Calculated properties

Formula, Symmetry, Case, Theory, Remark, Result, observed
cubic Co12 Ni5 Sc7, "P-43m, cubic", -, DFT (r2SCAN), -, cell volume per atom 13.3 A^3/atom, -
cubic As1 Sc1 Te1, "P213, cubic", -, DFT (r2SCAN), -, theoretical minimum direct energy gap 1.54 eV, -
CsK2VSe4, Pnma, -, r2SCAN+rVV10, -, cell volume per atom 32.1 A^3/atom, -
trigonal Hf3 Se5 Te1, "P31m, trigonal", -, hybrid DFT (HSE06), -, theoretical minimum direct energy gap 1.82 eV; bandgap calculated with spin–orbit coupling (SOC) 0.69 eV, -
tetragonal Cu2 Li1 S4 Ta1, "P-42m, tetragonal", -, r2SCAN+rVV10, -, E_form -0.89 eV atom⁻¹, -
cubic Cs8 N16 Ta5 V3, "P-43m, cubic", (221) surface, DFT (r2SCAN), may be polar, surface energy σ 1.35 J/m^2, -
Ruddlesden-Popper Sr2TiO4, I4/mmm, Na on Sr's site, "the study of a defect (r2SCAN, against HSE06's band edges)", -, dopant E_form (mid-gap Fermi level) 0.51 eV, -
trigonal Bi6 Cs1 Hf15 N12, "P-31m, trigonal", -, DFT (PBEsol), -, net magnetization 0.00 μB per atom, -
trigonal Ga2 Lu1 O1 S6 Sc1 Sr1, "P312, trigonal", -, DFT (r2SCAN), -, electronic dielectric permittivity εel (r2SCAN meta-GGA) 5.25, -
monoclinic B2 Mn1 Rh1, "P21/c, monoclinic", (001) surface, DFT (r2SCAN), -, WF 4.98 eV, -
triclinic Ba23 Be1 O30 Sr6, "P1, triclinic", -, PBE0, -, E_form -2.60 eV atom⁻¹, -
ScZr2Al, P4/mmm, (111) surface, DFT (r2SCAN), -, surface energy σ 1.63 J/m^2, -
tetragonal Hf1 Hg1, "P4/nmm, tetragonal", -, DFT (r2SCAN), -, mass density 14.69 g/cm³; decomposition energy (negative if stable) 42 meV/atom; cohesion energy 3.50 eV atom⁻¹; DOS at EF 0.69 per eV per atom, -
orthorhombic Cu1 K1 P1 Rb1, "Pbcm, orthorhombic", -, r2SCAN+rVV10, -, modulus of rigidity 11 GPa; modulus of elasticity 29 GPa, -
KGa2Mo6N9, P-6, interstitial He, DFT (r2SCAN), -, interstitial helium binding energy -0.12 eV; excess volume of the cell with one added He atom over the pristine cell 0.8 Å3; net cell magnetic moment change ΔM for one added He atom 0.00 μ_B, -
triclinic O16 Re1 V1 W2 Zr2, "P-1, triclinic", -, r2SCAN+rVV10, -, cell volume per atom 12.5 A^3/atom, -
orthorhombic Mo2 N4 Ta1, "Pmma, orthorhombic", -, DFT (r2SCAN), -, net magnetization 0.00 μB per atom, -
trigonal Mo1 Ti1 V1, "P3m1, trigonal", (10-11) surface, DFT (r2SCAN), -, surface energy σ 2.53 J/m^2, -
LaCoGa, P4/nmm, -, DFT (r2SCAN), -, bulk modulus K 58 GPa, -
KScS2, R-3m, -, r2SCAN+rVV10, -, cell volume per atom 22.7 A^3/atom, "volume = 22.76 Å³/atom (292 K, diffraction)"
monoclinic Be2 Cu1 Pt1, "P21, monoclinic", (010) surface, DFT (r2SCAN), -, surface energy σ 1.72 J/m^2, -
Zn3Si2P2Se4, I-42d, -, DFT (r2SCAN), -, modulus of rigidity 38 GPa; modulus of elasticity 94 GPa, -
trigonal Mg5 Sc10 Se3 Te21 Zr2, "P3m1, trigonal", -, r2SCAN+rVV10, -, mass density 4.84 g/cm³; decomposition energy (negative if stable) 31 meV/atom; cohesion energy 4.32 eV atom⁻¹, -
rhombohedral Lu7 N16 Zr8, "R-3m, rhombohedral", -, DFT (r2SCAN), -, net magnetization 0.00 μB per atom, -
hexagonal Ga5 In3 O20 Zn8, "P63/mmc, hexagonal", -, DFT (r2SCAN), -, cell volume per atom 11.5 A^3/atom, -
rhombohedral As4 Cd1 In4 S1, "R3m, rhombohedral", -, hybrid DFT (HSE06), -, theoretical minimum direct energy gap 0.48 eV, -
cubic Al1 Ba2 O6 Ta1, "Fm-3m, cubic", -, evGW0 from r2SCAN, -, Eg^dir (evGW₀) 5.99 eV, -
monoclinic Ac1 O3 V1, "C2/c, monoclinic", -, hybrid DFT (HSE06), -, net magnetization 0.00 μB per atom, -
monoclinic Cs2 Cu10 Na10 Pt13, "C2/m, monoclinic", -, DFT (r2SCAN), -, surface energy of the most stable facet and termination 0.02 J/m^2, -
rhombohedral B2 Co1 Pt2, "R-3m, rhombohedral", -, DFT (r2SCAN), -, theoretical energy gap 0.00 eV, -
rhombohedral As2 O3, "R-3c, rhombohedral", -, DFT (r2SCAN), -, net magnetization 0.00 μB per atom, -
trigonal Ga1 I1 Y1, "P-3m1, trigonal", -, r2SCAN+D4, -, cell volume per atom 28.9 A^3/atom, -